Simulation summary

formula & symmetry & system & experiment & functional & result \\
\hline
rhombohedral Ag$_2$Ba$_7$Sr$_2$Se$_8$ & #166 & - & - & DFT-PBE & magnetic moment per atom 0.0 μB per atom \\
monoclinic Rb$_2$TaSbO$_6$ & #12 & - & - & DFT-r2SCAN & theoretical lowest direct bandgap 4.00 eV \\
tetragonal NaBaFeH$_7$ & #113 & NSP calculation & - & DFT-r2SCAN & D$_{calc}$ 3.38 g/cm3; energy of cohesion 2.73 eV atom⁻¹ \\
rhombohedral indium selenoiodide & #160 & - & InSeI (tetragonal, I41/a): density = 4.69 g/cm³ (experimental density, not X-ray) & DFT-r2SCAN & D$_{calc}$ 4.96 g/cm3; signed distance to the hull of all other phases (positive above) 39 meV/atom; energy of cohesion 2.71 eV atom⁻¹ \\
3R-silver gallium oxide & - & - & AgGaO2 (Pna21): volume = 13.59 Å³/atom (293 K, diffraction) & r2SCAN+rVV10 & V/N 12 Å^3/atom \\
tetragonal ZrRe$_4$B$_4$ & #86 & - & - & DFT-r2SCAN & ΔH$_f$ -0.3 eV atom⁻¹ \\
monoclinic SrCuF$_5$ & #15 & - & - & DFT-r2SCAN & D$_{calc}$ 3.83 g/cm3; signed distance to the hull of all other phases (positive above) 12 meV/atom; energy of cohesion 4.20 eV atom⁻¹ \\
triclinic (C$_3$H$_7$ON)(CH$_4$ON$_2$)$_3$ & #2 & - & - & r2SCAN+rVV10 & ΔH$_f$ -0.5 eV atom⁻¹ \\
hexagonal YMnAl & #189 & - & - & DFT-r2SCAN & maximum on-site magnetic moment 4.10 Bohr magnetons; μ$_{0M}$ 0.28 T; magnitude of the spin polarization at the Fermi level 31 %; lowest energy among non-FM spin configurations, referenced to FM -159 meV per magnetic atom \\
hexagonal WSi$_2$N$_4$ & #187 & - & - & DFT-r2SCAN & magnetic moment per atom 0.0 μB per atom \\
tetragonal sodium tetrafluoroborate & #82 & - & NaBF4 (Cmcm): formation enthalpy = -1845 kJ/mol (298 K, Kubaschewski's thermochemical tables) & DFT-r2SCAN & ΔH$_f$ -3.1 eV atom⁻¹ \\
monoclinic C$_3$H$_6$PN & #11 & - & - & r2SCAN+D4 & V/N 12 Å^3/atom \\
MnCoB & P-62m & - & - & DFT-r2SCAN & D$_{calc}$ 7.41 g/cm3; energy of cohesion 5.09 eV atom⁻¹; N(E$_F$) 0.332 per eV per atom \\
SrRuP & P4/nmm & no spin & - & DFT-r2SCAN & shear modulus of elasticity 32 GPa; modulus of elasticity 77 GPa \\
cubic MoSI & #216 & - & - & rev-vdW-DF2 & V/N 23 Å^3/atom \\
Li2GeO3 & Cmc21 & - & - & DFT-r2SCAN & high-frequency dielectric constant ε$_∞$ (r2SCAN) 2.86 \\